Compound & Symmetry & Case & measured & Method & Result \\
\hline
NbNiSi & F-43m & Ta on the Nb site, 1 in every 8 substituted & - & MACE-MPA-0 (machine-learned potential) & energy of substitution 0.13 eV \\
PdNi & Pmmn & - & - & EAM (force field) & lowest zone-center optical phonon frequency (negative if imaginary) 106.8 1/cm \\
ThTiB4 & Cmmm & - & - & r²SCAN & unit-cell edge length a 7.594 angstrom; cell length b 9.727 angstrom; unit cell dimension c 3.713 angstrom \\
InGa6As2Sb5 & R3m & - & - & PBEsol & density of electronic states g(E) within roughly 0.4 eV on either side of the Fermi level 0.050 states/eV per atom \\
CdPbSn2Cl8 & - & two-dimensional crystal & - & GLLB-SC & calculated band gap 4.73 eV \\
Pt3Te2 & I4/mmm & sheet, 2 layers & - & rev-vdW-DF2 & E_vac − E_F 3.44 eV \\
rhombohedral GaF3 & - & Cd on the Ga site, 1 in every 8 substituted & - & PBE & total magnetic moment per cell 1 μ_B; highest spin moment of any atom 0.161 μ_B \\
Al4B4N4As3P & P-6m2 & - & - & PBE+D3(BJ) & average volume per atom 14.7 Å³/atom \\
wurtzite GaP & P63mc & (11-20) surface, 7.8 Å film & GaP (P63mc): band gap 2.19 eV (nanostructure, film, 10 K, photoluminescence excitation) & HSE06@PBE & calculated band gap 2.44 eV \\
NbTi3Si4 & Pmmm & neutral missing Si atom (site 1 of 2), (001) biaxial strain ε = +1% (indexed on the ordered crystal's axes), 32 atoms per cell & - & PBEsol & density of electronic states g(E) within roughly 0.4 eV on either side of the Fermi level 0.675 states/eV per atom \\
Al3N2P & P3m1 & neutral P-on-Al antisite defect (next to 3 N), relative to the pure elements, supercell of 24 atoms & - & PBE & formation energy 4.31 eV \\
MnFeNiPt5 & Immm & - & - & PET-OMat-S (machine-learned potential) & v_t (polycrystal) 2.340 km/s; Debye temperature Θ_D from the average sound velocity 318.5 K \\
RuNiSi4 & P4/mmm & (101) surface, 9.5 Å slab & - & MACE-MPA-0 (machine-learned potential) & surface energy per unit area 1.15 J/m2 \\
MgV2O6 & C2/m & (110) surface, 9.8 Å slab & - & PBEsol & EA 4.97 eV \\
Li2BiNbO6 & R-3 & - & - & r²SCAN & calculated largest energy gap near the Fermi level 1.474 eV; calculated gap between the highest occupied and lowest unoccupied levels 1.474 eV \\
PdAu & P-6m2 & - & - & PBEsol & unit-cell edge length a 2.798 angstrom; unit cell dimension c 4.656 angstrom; mass density 15.96 g/cm^3; mean nearest-neighbor separation 2.798 angstrom; minimum atomic pair distance r_min 2.798 angstrom \\